Computed values

When the Mössbauer hyperfine parameters of 121Sb in ErZrSb (I4/mmm, No. 139) is calculated with DFT (r2SCAN), the Sb isomer shift δ (vs. InSb) is 2.16 mm/s, the nuclear quadrupole coupling constant of antimony is -0.87 mm/s, the Sb-site Vzz is 1.99 ×10²¹ V/m² and the antimony electric field gradient (EFG) asymmetry parameter is 0.00.

We ran r²SCAN+U+rVV10 on diaboleite (Pb₂Cu(OH)₄Cl₂) and found that its volume is 14.3 Å³/atom. When it is measured, the volume is 14.63 Å³/atom (diffraction).

When SrPt₂InGe (P2₁/m, No. 11) is calculated with DFT (r2SCAN), the bare plasma frequency ωpl is 4.45 eV, the rms Fermi velocity ⟨v_F²⟩^(1/2) is 5.83 ×10⁵ m/s, the product of electrical resistivity ρ and carrier mean free path λ is 15.4 ×10⁻¹⁶ Ω m², the smallest principal plasma frequency is 3.82 eV, the highest plasma frequency ωp in any direction is 5.01 eV and the electrical resistivity times electron mean free path (ρ·λ) for transport along the best axis is 12.2 ×10⁻¹⁶ Ω m².

We ran DFT (r2SCAN) on NiSn (P6/mmm, No. 191) and found that its D(EF) with spin-orbit interaction is 0.61 per eV per atom.

We ran r²SCAN + spin-orbit coupling on LiBe₂AlSe₄ (I-42m, No. 121) and found that its r2SCAN band gap with spin-orbit coupling is 3.13 eV.

We ran r²SCAN+rVV10 on C₁₄H₁₀F₆N₆ (C2/c, No. 15) and found that its occupation n_2p per C atom is 2.5, its barycentre of the filled part of the C 2p band referenced to the valence band edge Ev is -5.03 eV, its occupation n_1s per H atom is 0.7, its barycentre of the filled part of the H 1s band referenced to the valence band edge Ev is -5.01 eV, its occupation n_2p per N atom is 3.3 and its barycentre of the filled part of the N 2p band referenced to the valence band edge Ev is -4.22 eV.

When MoAl₅ (R-3c, No. 167) is calculated with DFT (r2SCAN), the small-sphere absorption in water over the 400–700 nm range is 8.1 μm²/μm³ and the small-sphere absorption in water over the 700–1350 nm range is 2.7 μm²/μm³.

When the Mössbauer hyperfine parameters of 193Ir in EuIr₄B₄ (P4₂/n, No. 86) is calculated with DFT (r2SCAN), the Ir isomer shift relative to Ir metal is 0.09 mm/s.

We ran DFT (r2SCAN) on V₂Mo₆Al (C2/m, No. 12) and found that its L* (CIELAB colour) is 82, its CIELAB a* (+ red, − green) is 1, its b* (CIELAB color) is 2 and its CIE 1976 a,b chroma is 2.

We ran DFT (r2SCAN) on vanadium monophosphide (Pnma, No. 62) and found that its avg. Im ε_inter for λ from 800 to 2500 nm is 35.

We ran DFT (r2SCAN) on Sr₂IrPdN (P4/mmm, No. 123) and found that its spectral reflectance R(λ) at 450 nm is 52 %, its spectral reflectance R(λ) at 550 nm is 48 %, its spectral reflectance R(λ) at 633 nm is 49 % and its spectral reflectance R(λ) at 650 nm is 50 %.

When Sr₂Ru₂Ge₂N (C2/m, No. 12) is calculated with DFT (r2SCAN), the L* (CIELAB colour) is 73, the CIELAB a* (+ red, − green) is 0.00, the b* (CIELAB color) is 2 and the CIE 1976 a,b chroma is 2.

We ran DFT (r2SCAN) on V₆NiPd (Pm-3, No. 200) and found that its real part of the dielectric function at 633 nm is -15 and its optical dielectric constant (imaginary part, 633 nm) is 40.

When C8H8N2Na2O14U (P-1) is calculated with r²SCAN+U, the elastic modulus c45 is -4.9 GPa, the elastic modulus c46 is -2.9 GPa and the elastic modulus c56 is 4.7 GPa.

We ran DFT (r2SCAN) on HfCo5 (F-43m) and found that its magnetic moment per atom is 1.29 Bohr magnetons per atom.

When Ti₄Co₃Zn (Pmmm, No. 47) is calculated with DFT (r2SCAN), the spectral reflectance R(λ) at 450 nm is 52 %, the spectral reflectance R(λ) at 550 nm is 49 %, the spectral reflectance R(λ) at 633 nm is 47 % and the spectral reflectance R(λ) at 650 nm is 47 %.